Computed values

[DFT-PBEsol] Mn4Fe2Pd2CoNi3 in I4mm: net magnetic moment μ = 2.04 μ_B/atom
[DFT-r2SCAN] NbZrN2 in P-6m2, keeping the HfZrN2 lattice: avg. NN distance rNN = 2.265 Å, average of the 6 shortest interatomic distances from the Nb site = 2.250 Å
[MACE-MPA-0 (machine-learned potential)] Pb3ZnSe3Te in Pmm2: cell volume per atom = 37.5 Å^3/atom
[SCAN] rock-salt cadmium sulfide: cell volume per atom = 20.1 Å^3/atom [expt.: CdS (F-43m): volume 24.81 Å³/atom (diffraction)]
[DFT (LDA)] TiTaCo4Ag2 in P-4m2: average DOS within approximately ±0.2 eV of the Fermi level = 0.734 states/eV per atom, degree of spin polarisation around EF = -29.46 %, maximum site-projected spin moment = 0.192 μB
[SCAN] Cs2K2Mg4Sb3As in I4mm: hole effective mass (harmonic mean over directions) = 0.545 m0
[DFT-r2SCAN] RhRu6Pt in P-6m2, keeping the RhCo6Pt lattice: average DOS within approximately ±0.2 eV of the Fermi level = 0.756 states/eV per atom, modulus of rigidity (Hill average) = 278.2 GPa, E_VRH = 728.4 GPa, C11 = 1032 GPa, C12 = 437.0 GPa, C13 = 404.1 GPa
[DFT-PBEsol] Sc4Sb2GeP in P-3m1: C33 = 131.8 GPa, C44 = 70.59 GPa, polycrystalline Poisson's ratio ν (Hill average) = 0.301, longitudinal sound speed in the polycrystalline material = 5.085 km/s, polycrystalline transverse sound velocity = 2.713 km/s, elastic Debye temperature θD = 323.7 K
[DFT (LDA)] Ta3Zr2CN4 in P3m1: cell volume per atom = 11.1 Å^3/atom
[PBEsol+D3(BJ)] indium monoselenide, nanosheet: electron effective mass = 0.18 m0
[DFT-PBEsol] V4Pd4AgAu3 in C2, +0.5% (001) biaxial strain (remark: doubtful): cell length a = 9.171 Å, unit-cell edge length b = 8.282 Å, unit-cell edge length c = 4.730 Å, mass density = 12.50 g/cc, avg. NN distance rNN = 2.698 Å, shortest V–neighbor distance in the first coordination shell = 2.696 Å
[revTPSS] MgAu2Ga in Fm-3m: average DOS within approximately ±0.2 eV of the Fermi level = 0.278 states/eV per atom
[mBEEF] CsBe4P3 in P4/mmm: cell volume per atom = 17.2 Å^3/atom
[DFT-r2SCAN] Cs2KSnOF5 in I4mm, -2.4% uniaxial strain along [110], other dimensions held: strain energy = 3.556 meV per atom, stress along the uniaxial loading direction (positive for tension) = -2.088 GPa
[DFT-r2SCAN] hexagonal-diamond germanium, +4.5% biaxial strain parallel to (11-20), zero out-of-plane strain: strain energy = 46.03 meV per atom, ⟨σ∥⟩ (tension positive) = 6.694 GPa
[MACE-MPA-0 (machine-learned potential)] Hf3VCo4 in P4/mmm (remark: without LO-TO splitting): ω_max(Γ) = 196 cm⁻¹
[rVV10] C4H9N5 in C2/c, -1.5% biaxial strain in the (001) plane: strain energy = 0.467 meV per atom, ⟨σ∥⟩ (tension positive) = -0.621 GPa
[DFT-r2SCAN] CrCu3 in Pmmn, on the lattice of CrRh3: average DOS within approximately ±0.2 eV of the Fermi level = 0.457 states/eV per atom, degree of spin polarisation around EF = 8.51 %, maximum site-projected spin moment = 3.359 μB
[PET-MAD-S 1.6+D3(BJ) (machine-learned potential)] C3H5I5NNb in Pna21: modulus of rigidity (Hill average) = 3.75 GPa, E_VRH = 9.82 GPa, polycrystalline Poisson's ratio ν (Hill average) = 0.308
[DFT-r2SCAN] ScPS2 in C2/c: formation energy = -1.01 eV atom⁻¹
[DFT-PBEsol] Zr4Ti2TaBi in Amm2: cell volume per atom = 20.4 Å^3/atom
[DFT-HSE06] TaNbInC in P-3m1 (remark: without LO-TO splitting): ω_max(Γ) = 677 cm⁻¹
[DFT (LDA)] Sb4TeSe3Cl4 in P3m1, -0.8% (0001) biaxial strain: cell volume per atom = 26.9 Å^3/atom
[HSE12s] Zr4MoGa3 in I4/mcm, at p = 8 GPa: cell volume per atom = 17.7 Å^3/atom